When BiFO2Zn (space group P4mm, No. 99) is calculated with DFT-HSE06, the calculated least direct gap is 3.84 eV.
We ran DFT-HSE06 on AlBaP3Th (space group Cmcm, No. 63) and found that its calculated least direct gap is 1.21 eV.
When KS8Sb5 (space group Pc, No. 7) is calculated with DFT-HSE06, the calculated least direct gap is 2.22 eV. As measured, it has an optical gap of 1.82 eV (crystalline).
We ran DFT-HSE06 on Li3AgZn2Ge2O8 (space group P222) and found that its calculated least direct gap is 3.21 eV and its calculated band gap with spin-orbit coupling is 2.82 eV.
We ran DFT-HSE06 on Ba5O10Ru2 (space group P6_3/mmc, No. 194) and found that its calculated least direct gap is 2.34 eV.
We ran DFT-HSE06 on Cd2Se4Sn (space group I-4, No. 82) and found that its calculated least direct gap is 1.66 eV.
We ran r²SCANh on Li4RhTa7O22 (space group C2) and found that its calculated least direct gap is 1.56 eV, its calculated band gap with spin-orbit coupling is 1.54 eV, its density is 7.25 g/cm³ and its energy above competing phases is 71 meV/atom.
When AgMoO8TeV (space group P-1, No. 2) is calculated with DFT-r2SCAN, the calculated least direct gap is 2.76 eV.
We ran r²SCAN+rVV10 on Ag2GeRaS4 (space group P3_121, No. 152) and found that its calculated least direct gap is 1.84 eV.
When strontium ferrate(VI) (SrFeO4) (space group P2_1/c, No. 14) is calculated with DFT-HSE06, the calculated least direct gap is 3.12 eV.
We ran DFT-HSE06 on RbNa2Al4Ti6N13 (space group P-3m1) and found that its calculated least direct gap is 1.25 eV.
When HfNiS2 (space group P2_1/m, No. 11) is calculated with DFT-r2SCAN, the calculated least direct gap is 0.41 eV.
When Cl4HgLi2 (space group Fd-3m, No. 227) is calculated with DFT-HSE06, the calculated least direct gap is 3.77 eV and the calculated band gap with spin-orbit coupling is 3.74 eV.
We ran DFT-HSE06 on K2Mg[B6O7(OH)6]2·4H2O (space group P-1, No. 2) and found that its calculated least direct gap is 7.47 eV.
When CuKNdO6W (space group P2_1, No. 4) is calculated with DFT-HSE06 (remark: 4f levels left out), the calculated least direct gap is 3.77 eV.
We ran DFT-HSE06 on FeSi-type GeRu and found that its calculated least direct gap is 0.70 eV. Experimentally, GeRu (P213) has a band gap of 0.15 eV (B20 cubic, ceramic, electrical resistivity).
When MnTi2O6 (space group Pnnm) is calculated with DFT-HSE06, the calculated least direct gap is 2.63 eV.
When GeMg6O8 (space group Cmmm, No. 65) is calculated with DFT-HSE06, the calculated least direct gap is 6.05 eV, the density is 3.93 g/cm³ and the energy above competing phases is 24 meV/atom.
When Li8Hf7N12 (space group C2/m) is calculated with DFT-r2SCAN, the calculated least direct gap is 2.02 eV.
When Cd3SSe2 (space group Immm, No. 71) is calculated with r²SCAN+rVV10, the calculated least direct gap is 0.07 eV.
We ran DFT-HSE06 on AlNbO6Pb2 (space group Fm-3m, No. 225) and found that its calculated least direct gap is 3.74 eV and its calculated band gap with spin-orbit coupling is 3.36 eV.
We ran DFT-HSE06 on perovskite cadmium metastannate and found that its calculated least direct gap is 2.61 eV, its calculated band gap with spin-orbit coupling is 2.61 eV, its density is 7.68 g/cm³ and its energy above competing phases is 28 meV/atom. In the lab, it shows a band gap of 3.0 eV (powder) and a density of 7.615 g/cm³ (perovskite type, X-ray cell volume).
When AlCaGaTe4 (space group I-4, No. 82) is calculated with DFT-HSE06, the calculated least direct gap is 2.58 eV and the calculated band gap with spin-orbit coupling is 2.30 eV.
We ran DFT-HSE06 on F8NiTi (space group C2, No. 5) and found that its calculated least direct gap is 3.58 eV.